Computed values

compound & symmetry & system & functional & remark & result & experiment \\
\hline
orthorhombic boron nitride (BN) & Fmm2, orthorhombic & - & rVV10 & - & volume 9.1 Å³/atom & BN (F-43m): volume = 5.91 Å³/atom (diffraction) \\
Co6TiSiGe5 & P6mm & -0.75% uniaxial strain along [0001] & MACE-MPA-0 (machine-learned potential) & - & volume 12.9 Å³/atom & - \\
monoclinic dicopper tin trisulfide (Cu$_2$SnS$_3$) & Cm, monoclinic & uniaxially strained by -2% along [100] & DFT-PBEsol & - & volume 19.5 Å³/atom & unstrained Cu2SnS3 (Cc): volume = 20.06 Å³/atom (293 K, diffraction) \\
tetragonal ZrWS$_8$ & P422, tetragonal & - & PET-OMat-S (machine-learned potential) & - & volume 19.0 Å³/atom & - \\
zinc-blende ZnS & F-43m & +2% biaxial strain in the (111) plane & DFT-PBE & - & cell parameter a 5.497 Å; density 3.898 g/cm3; average distance from each atom to its closest neighbor 2.362 Å; shortest S–X distance (X in the first shell) 2.362 Å; longest center-to-vertex distance in the S coordination polyhedron 2.387 Å & unstrained ZnS (F-43m): a = 5.41 Å (quoted from Landolt-Börnstein); unstrained ZnS (β, F-43m): density = 4.09 g/cm³ (300 K) \\
orthorhombic ZnGeN2 & Pna21 & +2.4% biaxial strain in the (010) plane & PBE+D3(BJ) & - & computed smallest valence-to-conduction band gap at the same k-point 1.391 eV & unstrained ZnGeN2 (Pna21): band gap = 3.2 eV (powder, diffuse reflectance at room temperature) \\
Ga2NBr & P-6m2 & - & DFT-r2SCAN & - & electron effective mass 0.86 m_e & - \\
W2S3Se & - & sheet, +1% uniaxial strain in its plane, at right angles to a shortest lattice vector, other dimensions held & Stillinger-Weber (force field) & - & strain energy 1.157 meV per atom; 2D uniaxial stress σ (positive in tension) 1.261 N/m & - \\
monoclinic Sn$_3$CdO$_4$ & Cm, monoclinic & - & rev-vdW-DF2 & - & heat of formation -1.25 eV atom⁻¹ & - \\
monoclinic SnGe$_2$Si$_3$N$_8$ & C2, monoclinic & -1.6% biaxial strain parallel to (001) & DFT-PBE & - & volume 11.1 Å³/atom & - \\
trigonal NiIrCo & P3m1, trigonal & sheared by +1.5% between the [0001] and [11$\bar{2}$0] axes & DFT-PBEsol & doubtful & magnetization M 0.00 μB per atom & - \\
Al5P2As2Sb & Imm2 & - & DFT (LDA) & - & volume 22.5 Å³/atom & - \\
VSSe & - & 2D sheet, in the TiSSe lattice & RPBE & doubtful & average DOS within approximately ±0.2 eV of the Fermi level 0.511 states/eV per atom; spin polarization near the Fermi level 86.67 % & - \\
2H-GaAgO2 & P63/mmc & - & DFT-PBEsol & - & volume 12.1 Å³/atom & GaAgO2 (Pna21): volume = 13.59 Å³/atom (293 K, diffraction) \\
orthorhombic In$_3$GaAsBi$_3$ & Pmm2, orthorhombic & - & DFT-PBEsol & - & density 6.864 g/cm3; average distance from each atom to its closest neighbor 2.765 Å; cell parameter a 4.544 Å; b-axis length 4.569 Å; cell length c 13.01 Å; average distance from the Bi site to its 4 nearest neighbors 2.856 Å & - \\
monoclinic Ti$_2$HfMoC$_4$ & P2/m, monoclinic & uniaxially strained by +3.6% along [001] & DFT-PBE & - & average DOS within approximately ±0.2 eV of the Fermi level 0.401 states/eV per atom; strain energy 19.12 meV per atom; uniaxial normal stress (compression negative) 15.36 GPa & - \\
trigonal ordered Cd$_{0.5}$Zn$_{0.5}$S & P3m1, trigonal & uniaxially strained by +1.5% along [1$\bar{1}$00] & HSE06@PBE & - & computed smallest valence-to-conduction band gap at the same k-point 2.233 eV & - \\
tetragonal Mg$_7$La & P4/mmm, tetragonal & -1% biaxial strain parallel to (001) & DFT-PBEsol & - & lattice strain perpendicular to the (001) planes 1.125 % & - \\
rhombohedral Co$_3$NiSi$_4$ & R3, rhombohedral & in the Co$_3$PtSi$_4$ lattice & WC & - & average DOS within approximately ±0.2 eV of the Fermi level 0.432 states/eV per atom & - \\
trigonal WMo$_3$Se$_3$Te$_5$ & P3m1, trigonal & sheared by +3.38% between the [1$\bar{1}$00] and [0001] axes & DFT (LDA) & doubtful & hole conductivity effective mass (directional harmonic mean) 2.367 m_e & - \\
monoclinic In$_2$BAlSbAs$_3$ & Cm, monoclinic & - & DFT-PBEsol & - & average distance from the B site to its 4 nearest neighbors 2.271 Å & - \\
ferroelectric sodium nitrite & - & uniaxially strained by +0.8% along [001] & DFT-PBEsol & - & cell parameter a 3.540 Å; b-axis length 5.412 Å; cell length c 5.566 Å; density 2.149 g/cm3; average distance from each atom to its closest neighbor 1.565 Å; shortest O–X distance (X in the first shell) 1.267 Å & NaNO2 (Imm2): a = 3.665, b = 5.358, c = 5.67 Å (diffraction, on the paper's own axes); unstrained NaNO2 (Imm2): density = 2.168 g/cm³ (given as specific gravity) \\
tetragonal YSc$_4$GaN$_6$ & P4mm, tetragonal & P = 6 GPa & PET-MAD-S 1.6 (machine-learned potential) & - & volume 11.4 Å³/atom & - \\
monoclinic Li$_2$As$_3$ & C2/m, monoclinic & - & GW (G₀W₀@PBE) & - & computed band gap E$_g$ 1.04 eV & - \\
cubic Na$_4$MoWO$_8$ & F$\bar{4}$3m, cubic & uniaxially strained by +2.4% along [110] & optB88-vdW & - & computed smallest valence-to-conduction band gap at the same k-point 4.483 eV & - \\
rhombohedral Ag$_2$TaNbO$_6$ & R3, rhombohedral & +1.5% biaxial strain parallel to (0001) & DFT-HSE06 & - & computed smallest valence-to-conduction band gap at the same k-point 3.454 eV & - \\
monoclinic GeSi$_2$N$_4$ & P2$_1$/m, monoclinic & - & DFT-r2SCAN & - & computed smallest valence-to-conduction band gap at the same k-point 4.276 eV & - \\
rhombohedral TaZrSi$_2$ & R$\bar{3}$m, rhombohedral & -2% biaxial strain parallel to (0001) & DFT-PBEsol & - & lattice strain perpendicular to the (0001) planes 2.840 % & - \\
cubic Rb$_2$KAsF$_6$ & Fm$\bar{3}$m, cubic & - & optB88-vdW & - & hole conductivity effective mass (directional harmonic mean) 2.013 m_e & - \\
rhombohedral HfNb$_3$WC$_5$ & R3m, rhombohedral & +1% biaxial strain parallel to (0001) & MACE-MPA-0 (machine-learned potential) & - & volume 11.5 Å³/atom & - \\
monoclinic Au$_5$Ag & P2/m, monoclinic & -1.2% biaxial strain parallel to (001) & DFT-PBEsol & - & volume 16.8 Å³/atom & - \\
indium(II) selenide (InSe) & - & 2D sheet, biaxially strained in plane by +3% & DFT-PBEsol & - & lowest Γ-point phonon frequency excluding acoustic modes (imaginary reported as negative) 65.60 cm-1 & - \\